First-principles data

V2CoIrSi2 (P-4m2), in the unit cell of Nb2CoIrSi2 by r2SCAN => harmonic mean of the directional hole effective masses 0.657 m_e
Pt2Ge (P6_3/mmc) by r2SCAN => E_form -0.21 eV per atom
Ca3ZrTiRuO9 (Amm2) by MACE-MPA-0 (machine-learned potential) => E_form -2.77 eV per atom
Ti3Co5 (Cmmm), [001] axis strained uniaxially by +1% by PBEsol => magnetic moment per atom 0.08 μB per atom
C6H10ClNO2 (P-1) by r2SCAN+D3(BJ) => electron band mass 4.21 m_e
BeHg3SeTe3 (Amm2) by r2SCAN => strong-absorption onset (α = 10 μm⁻¹) 1.732 eV, reflectivity R(λ = 589 nm) 37.11 %, n at 589 nm 3.662, absorption index k at 589 nm 1.248, n at 193 nm 1.855, absorption index k at 193 nm 2.045
RbCaH3 (Pm-3m), +0.8% biaxial strain in the (001) plane by PBEsol+D3(BJ) => calculated Eg^dir 3.007 eV
SnGeSi4C4 (Cm), (010) plane strained biaxially by -3.6% by HSE06 => calculated energy gap 0.00 eV
NiVO4 (P2/c) by r2SCAN => average distance from the Ni site to its 6 nearest neighbors 1.925 Å
Hf6PbAs2 (P3) by revTPSS => electronic DOS in a window of about ±0.4 eV centered on the Fermi energy 0.520 states/eV per atom
tripotassium hexafluoroaluminate (R-3) by MS2 => electron band mass 0.56 m_e
Pb2Cd2BeSe5 (Cm) by PBEsol => harmonic mean of the directional hole effective masses 0.341 m_e
iridium triiodide (P-31m) by rVV10 => elastic stiffness constant C11 58.88 GPa, elastic stiffness constant C12 19.93 GPa, elastic stiffness constant C13 7.48 GPa, elastic stiffness constant C33 22.93 GPa, elastic stiffness constant C44 -0.04 GPa
Au2Ni2V2O11 (C2/m) by r2SCAN => highest spin moment of any atom 0.980 μ_B
SrLa2SnO6 (R3), R3 order with 62% unlike pairs by PBEsol (remark: doubtful: a label or description may not fit the structure that was computed) => atomic volume 15.6 Å^3/atom
C10H10Cl2CdN6O2 (P-1), at a pressure of 2 GPa by r2SCAN+D3(BJ) => largest Cd–ligand distance in the first coordination shell 2.580 Å, change in cell volume -7.949 %
HfZr2S3Se3 (R3), [11-20] axis strained uniaxially by -1.5% by HSE06+D3(BJ) => calculated energy gap 1.18 eV
TiNbSe2Te2 (P3m1), in the unit cell of HfNbSe2Te2 by HSE06 => calculated energy gap 0.00 eV
Bi3Se2S2 (C2/m) by PBEsol => calculated energy gap 0.00 eV
CaPdAgSn2 (F222), F222-ordered by optB88-vdW => electronic DOS in a window of about ±0.4 eV centered on the Fermi energy 0.454 states/eV per atom
rock-salt cadmium(II) selenide, [001] axis strained uniaxially by -0.75% by MS2 => atomic volume 22.7 Å^3/atom [measured: unstrained CdSe (P63mc): volume 28.05 Å³/atom (diffraction)]
BaCuSeF (P4/nmm) by HSE06 => average nearest-neighbour interatomic distance 2.582 Å, average distance from the Ba site to its 4 nearest neighbors 2.626 Å
CdBiO2F (P2_1/m) by SevenNet-0+D3(BJ) (machine-learned potential) => bulk modulus B 39 GPa
SnBi2PbO6 (R3), in the unit cell of FeBi2PbO6 by GW (G0W0@r2SCAN) => calculated Eg^dir 3.010 eV
AuHg2InS4 (Cm) by TASK => reflectivity R(λ = 589 nm) 21.71 %, n at 589 nm 2.659, absorption index k at 589 nm 0.444, n at 193 nm 2.213, absorption index k at 193 nm 1.034
LaCrS3 (R-3) by PBEsol => atomic volume 19.2 Å^3/atom
InAl5N6 (P3m1) by GLLB-SC (remark: doubtful: the differences between the cells may be largely numerical noise or rounding) => harmonic mean of the directional hole effective masses 0.989 m_e
C5Cl3MnO5Sn (P2_1/c), (001) plane strained biaxially by +1% by r2SCAN+rVV10 => atomic volume 19.1 Å^3/atom [measured: unstrained C5Cl3MnO5Sn (P21/c): volume 20.69 Å³/atom (diffraction)]
Mo2WCo3AlGe2 (Pm) by PBEsol => average distance from the Mo site to its 15 nearest neighbors 2.844 Å
Be2Zn5S5Se2 (R3m) by r2SCAN => E_form -0.94 eV per atom
Cs3InF6 (I4/mmm) by r2SCAN => atomic volume 23.4 Å^3/atom
RuCuAl2 (P4/mmm) by LDA => E_form -0.52 eV per atom